{"formula": "L12 Fe3Ge", "xc": "BLYP", "density of states within about 0.2 eV of the Fermi level [states/eV per atom]": 0.700, "mean Fermi velocity [10⁵ m/s]": 2.648, "spin polarisation near the Fermi level [%]": -57.63, "largest spin moment on one atom [μB]": 2.132, "experiment": "ordered moment 2.2 μB (for Fe, magnetization and Mossbauer spectroscopy)"}
{"formula": "InCuH2O2", "sg": "C2", "xc": "r²SCAN+D3(BJ)", "density of states within about 0.2 eV of the Fermi level [states/eV per atom]": 0.025}
{"formula": "orthorhombic MoSb2", "sg": "Pnnm, no. 58", "xc": "LDA (VWN)", "density of states within about 0.2 eV of the Fermi level [states/eV per atom]": 0.792}
{"formula": "trigonal GeSi3C3Sn", "sg": "P3m1, no. 156", "xc": "r²SCAN+rVV10", "density of states within about 0.2 eV of the Fermi level [states/eV per atom]": 0.188}
{"formula": "tetragonal ZrCuPb2", "sg": "P4/nmm, no. 129", "xc": "vdW-DF-cx", "density of states within about 0.2 eV of the Fermi level [states/eV per atom]": 0.533}
{"formula": "rhombohedral Zr2Nb3C2N3", "sg": "R3m, no. 160", "case": "-1% (11-20) biaxial strain", "xc": "DFT-LDA", "density of states within about 0.2 eV of the Fermi level [states/eV per atom]": 0.335}
{"formula": "hexagonal PtAl", "sg": "P-6m2, no. 187", "xc": "GGA-PBEsol", "density of states within about 0.2 eV of the Fermi level [states/eV per atom]": 0.255, "mean Fermi velocity [10⁵ m/s]": 9.485}
{"formula": "Cu3Au-type PtCu3", "xc": "SCAN", "density of states within about 0.2 eV of the Fermi level [states/eV per atom]": 0.444}
{"formula": "rhombohedral ZrSeTe", "sg": "R3m, no. 160", "xc": "DFT-LDA", "remark": "doubtful", "density of states within about 0.2 eV of the Fermi level [states/eV per atom]": 0.332}
{"formula": "TiF3", "case": "sheet, -2% biaxial strain in its plane", "xc": "GGA-PBEsol", "remark": "doubtful: two programs disagree under PBEsol", "density of states within about 0.2 eV of the Fermi level [states/eV per atom]": 0.991}
{"formula": "rhombohedral SnP3", "sg": "R-3m, no. 166", "case": "at a pressure of 8 GPa", "xc": "WC", "density of states within about 0.2 eV of the Fermi level [states/eV per atom]": 0.213}
{"formula": "B2 CoFe", "sg": "Pm-3m", "xc": "GGA-PBE", "density of states within about 0.2 eV of the Fermi level [states/eV per atom]": 0.719, "mean Fermi velocity [10⁵ m/s]": 3.431, "spin polarisation near the Fermi level [%]": -61.63, "largest spin moment on one atom [μB]": 2.769, "Drude plasma energy (mean over directions) [eV]": 6.383, "resistivity times mean free path, ρλ (mean over directions) [10⁻¹⁶ Ω m²]": 7.580, "experiment": "ordered moment 2.9 μB (for Fe, ordered alloy, neutron diffraction and magnetometer)"}
{"formula": "rhombohedral MnCo3Ni", "sg": "R3m, no. 160", "xc": "r²SCAN", "density of states within about 0.2 eV of the Fermi level [states/eV per atom]": 0.702, "spin polarisation near the Fermi level [%]": -59.21, "largest spin moment on one atom [μB]": 3.518}
{"formula": "hexagonal RbTlTe2", "sg": "P63/mmc, no. 194", "case": "at the lattice parameters of RbBiTe2", "xc": "GGA-PBE", "remark": "doubtful", "density of states within about 0.2 eV of the Fermi level [states/eV per atom]": 0.244}
{"formula": "monoclinic Mn2Fe2Co", "sg": "Cm, no. 8", "case": "+2.4% (001) biaxial strain", "xc": "GGA-PBEsol", "remark": "doubtful", "density of states within about 0.2 eV of the Fermi level [states/eV per atom]": 1.462, "spin polarisation near the Fermi level [%]": -9.83, "largest spin moment on one atom [μB]": 1.373, "energy relative to the unstrained cell [meV/atom]": 14.54, "mean in-plane stress, positive in tension [GPa]": 9.123}
{"formula": "hexagonal ZrP2", "sg": "P6/mmm, no. 191", "xc": "GGA-PBE", "density of states within about 0.2 eV of the Fermi level [states/eV per atom]": 0.587, "mean Fermi velocity [10⁵ m/s]": 6.949}
{"formula": "Ta2IrAl", "sg": "Pmmm", "xc": "GGA-PBEsol", "density of states within about 0.2 eV of the Fermi level [states/eV per atom]": 0.627, "mean Fermi velocity [10⁵ m/s]": 4.153}
{"formula": "Co", "sg": "Fd-3m", "xc": "GGA-PBEsol", "density of states within about 0.2 eV of the Fermi level [states/eV per atom]": 1.176, "spin polarisation near the Fermi level [%]": -76.34, "shear modulus (Hill average) [GPa]": 92.21, "Young's modulus (Hill average) [GPa]": 242.6, "largest spin moment on one atom [μB]": 1.857, "energy relative to the hcp structure [meV/atom]": 223.2, "experiment": "Co (P63/mmc): shear modulus 77.47 GPa (averaged experimental value referred to 0 K); Co (hcp, P63/mmc): Young's modulus 207 GPa; Co (phase not stated): ordered moment 1.71 μB (for Co, spin moment, 3d plus 4s, neutron diffraction)"}
{"formula": "tetragonal Ir2RhNiAl4", "sg": "P4mm, no. 99", "case": "+0.75% (001) biaxial strain", "xc": "GGA-PBE", "density of states within about 0.2 eV of the Fermi level [states/eV per atom]": 0.393, "energy relative to the unstrained cell [meV/atom]": 0.658, "mean in-plane stress, positive in tension [GPa]": 1.166}
{"formula": "rock-salt InN", "sg": "Fm-3m", "case": "-0.75% biaxial strain in the (001) plane", "xc": "GGA-PBE", "remark": "doubtful", "density of states within about 0.2 eV of the Fermi level [states/eV per atom]": 0.014}
{"formula": "tetragonal AgIn", "sg": "P4/mmm, no. 123", "case": "initial space group P4/mmm", "xc": "PBEsol+SOC", "density of states within about 0.2 eV of the Fermi level [states/eV per atom]": 0.334, "mean Fermi velocity [10⁵ m/s]": 12.29}
{"formula": "monoclinic Ge3C", "sg": "C2/m, no. 12", "xc": "GGA-PBEsol", "density of states within about 0.2 eV of the Fermi level [states/eV per atom]": 0.060}
{"formula": "orthorhombic HfZrN", "sg": "Cmmm, no. 65", "case": "at the lattice parameters of HfTiN", "xc": "GGA-PBEsol", "density of states within about 0.2 eV of the Fermi level [states/eV per atom]": 0.480}
{"formula": "orthorhombic CuAsF4", "sg": "Cmmm, no. 65", "case": "at a pressure of 6 GPa", "xc": "GGA-PBEsol", "remark": "doubtful", "density of states within about 0.2 eV of the Fermi level [states/eV per atom]": 0.490}